Computed values

Crystal, Space group, System, Theory, Remark, Result, measured
Fe2PtPd, Cmmm, -, PBEsol, without LO-TO splitting, highest Γ-point phonon frequency 263 cm-1, -
α-germanium monosulfide, -, [001] axis strained uniaxially by -1.6%, LDA, doubtful: it relaxed to a cell whose proportions differ from the given one's by over 8%, V/N 19 Å3/atom, unstrained GeS (Pnma): volume = 20.54 Å³/atom (diffraction)
solid hydrogen peroxide (HO), P41212, -, HSE06+D3, -, lattice parameter c 7.624 Å; calculated density 1.827 g/cm^3; average nearest-neighbor distance 0.992 Å; shortest center-to-vertex distance in the H coordination polyhedron 0.992 Å; d_max from H to its first coordination shell 0.992 Å, "a = 4.06, c = 8 Å (diffraction), density = 1.6436 g/cm³ (solid, 267 K)"
CaLaAuCu, Amm2, -, r²SCAN, -, calculated density 7.159 g/cm^3; average nearest-neighbor distance 2.907 Å; unit-cell edge length a 4.669 Å; b 4.068 Å; lattice parameter c 10.73 Å; average of the 9 shortest interatomic distances from the Au site 3.052 Å, -
TiNaSe2, I-4m2, -, SCAN+rVV10, -, E_f -1.1 eV/atom, -
AlB2P2As, I-4m2, (001) in-plane biaxial strain of -1%, HSEsol, -, theoretical minimum direct band gap 1.434 eV, -
In3Zn3Co3Zr2Hf, Imm2, -, r²SCAN, -, unit-cell edge length a 4.496 Å; b 13.48 Å; lattice parameter c 6.352 Å; calculated density 9.302 g/cm^3; average nearest-neighbor distance 2.736 Å; shortest center-to-vertex distance in the Hf coordination polyhedron 2.722 Å, -
CoY2Ge, Amm2, -, r²SCAN, -, lowest optical-branch frequency at the BZ center (negative for an imaginary mode) 104.5 cm-1, -